| crystal | symmetry | case | theory | remark | result | measured |
|---|---|---|---|---|---|---|
| InSbSTe2 | - | 2D slab | revPBE+D3(BJ) | - | lowest zone-center optical phonon frequency (negative if imaginary) 29.97 cm-1 | - |
| Ti3Co3GeSi2 | P-6 | -1.2% uniaxial strain along [1-100] | LDA | - | mean strain normal to the load axis 0.365 % | - |
| Zn3Mn | No. 221 | - | SevenNet-0 (machine-learned potential) | not the ground state | G_VRH 18.81 GPa; VRH-averaged elastic modulus E 51.93 GPa; C11 89.80 GPa; C12 63.53 GPa; C44 23.93 GPa; Voigt-Reuss-Hill Poisson ratio ν_VRH 0.380 | - |
| Sb4Ga4P5As3 | No. 8 | - | PET-OMat-S (machine-learned potential) | - | lowest zone-center optical phonon frequency (negative if imaginary) 39.88 cm-1 | - |
| Sc7AlN8 | No. 8 | constrained to the In7AlN8 lattice | r²SCAN | doubtful | directionally averaged hole effective mass (harmonic mean) 3.043 m₀ | - |
| MnFe4Pt2Ni3 | No. 6 | under uniaxial strain of +1% in the [010] direction | PBE | - | maximum first-shell bond length around nickel 2.696 Å; mean strain normal to the load axis -0.270 % | - |
| Ga4N3P | No. 38 | - | GFN1-xTB (tight binding) | - | cell volume per atom 15 Å³/atom | - |
| MoVP2I2 | No. 187 | - | PBEsol | - | electronic density of states near the Fermi level (within about 0.2 eV) 0.900 states/eV per atom; spin polarisation of the electronic states near the Fermi level 58.64 %; maximum atom-resolved spin moment 1.393 μ_B | - |
| MgAg2In | No. 225 | under uniaxial strain of -1.5% in the [111] direction | PET-MAD-S 1.6 (machine-learned potential) | - | cell volume per atom 19 Å³/atom | - |
| W4HfCN4 | R3m | - | PBEsol | - | cell volume per atom 10 Å³/atom | - |
| Lu4IrAuAg2 | No. 166 | - | r²SCAN+rVV10 | - | computed E_gap 0.0 eV | - |
| Ta3SbO10 | No. 25 | - | PET-MAD-S 1.6 (machine-learned potential) | without LO-TO splitting | maximum zone-center phonon frequency (no LO-TO splitting) 981 cm-1 | - |
| TiSnS4 | No. 74 | - | PET-OMAD-S (machine-learned potential) | - | G_VRH 26.48 GPa; VRH-averaged elastic modulus E 65.51 GPa | - |
| Ti5SiN8 | I-4 | +1% uniaxial strain along [100] | PBE | - | elastic strain energy 0.237 meV atom⁻¹; applied uniaxial stress (σ > 0 for tension) 0.623 GPa | - |
| BaNCTeCl | No. 11 | - | PBEsol | doubtful | directionally averaged hole effective mass (harmonic mean) 1.608 m₀ | - |
| MnVAsP | No. 156 | P = 1.5 GPa | PBEsol | - | lattice parameter along the a axis 3.171 Å; c lattice constant 6.099 Å; density 6.621 g/cc; average nearest-neighbor distance 2.336 Å | - |
| HgCo3OF6 | Cmc21 | - | r²SCAN | - | maximum atom-resolved spin moment 2.730 μ_B | - |
| alpha-titanium | No. 194 | biaxial ε∥ = +2.4%, (0001) plane | LDA | - | electronic density of states near the Fermi level (within about 0.2 eV) 1.083 states/eV per atom; elastic strain energy 12.16 meV atom⁻¹; average in-plane stress (σxx + σyy)/2 (tensile > 0) 4.828 GPa | - |
| CrNbAs2Cl2 | No. 10 | - | PBEsol | - | net spin moment 0.0 Bohr magnetons per atom | - |
| lithium chloride | No. 186 | applied [0001]–[11-20] shear of +4.5% | HSE06@PBE | - | computed minimum vertical band gap 7.255 eV | unstrained LiCl (rock salt, Fm-3m): band gap 9.4 eV (mostly low-temperature values) |
| β-GaAlO3 | - | - | HSE06@PBE | - | computed E_gap 5.2 eV | GaAlO3 (alloy, R-3c): band gap 6.45 eV (film, XPS energy-loss onset) |
| Ga6P5As | No. 115 | under uniaxial strain of +0.5% in the [100] direction | PET-MAD-S 1.6 (machine-learned potential) | - | elastic strain energy 0.171 meV atom⁻¹; applied uniaxial stress (σ > 0 for tension) 0.572 GPa | - |
| Ti3Ni3Al2 | Pm | -1% uniaxial strain along [001] | MEAM (force field) | - | elastic strain energy 0.836 meV atom⁻¹; applied uniaxial stress (σ > 0 for tension) -1.976 GPa | - |
| Ni2AgIn | P-6m2 | +1.5% biaxial strain in the (0001) plane | PBEsol | - | cell volume per atom 16 Å³/atom | - |
| Co2HfGa2 | No. 139 | - | PBEsol | - | density 10.22 g/cc; average nearest-neighbor distance 2.414 Å; lattice parameter along the a axis 3.833 Å; c lattice constant 9.642 Å; mean Ga-site bond distance (CN = 5) 2.294 Å | - |
| LiCe2ZnIn2 | P-6m2 | - | PBE | - | formation energy per atom -0.3 eV per atom | - |
| MgZnTe2 | P-4m2 | +2.4% biaxial strain in the (110) plane | PET-OMAD-S (machine-learned potential) | - | elastic strain energy 4.918 meV atom⁻¹; average in-plane stress (σxx + σyy)/2 (tensile > 0) 1.036 GPa | - |
| silver indium disulfide | No. 166 | - | PBEsol | - | computed E_gap 0.0 eV | AgInS2 (chalcopyrite, I-42d): band gap 1.87 eV (direct) |
| Sr2HfRuO6 | No. 87 | - | LDA | - | electronic density of states near the Fermi level (within about 0.2 eV) 0.347 states/eV per atom; spin polarisation of the electronic states near the Fermi level -54.39 %; maximum atom-resolved spin moment 1.131 μ_B | - |
| cubic strontium zirconium trioxide | - | P = 5 GPa | GW (G₀W₀@PBE) | - | computed E_gap 5.0 eV | - |
| MgCdZn2O4 | No. 156 | under uniaxial strain of -3% in the [1-100] direction | PBE0@PBE | - | computed E_gap 2.6 eV | - |
| trilithium bismuthide | No. 194 | - | GW (G₀W₀@PBE) | - | computed minimum vertical band gap 1.394 eV | - |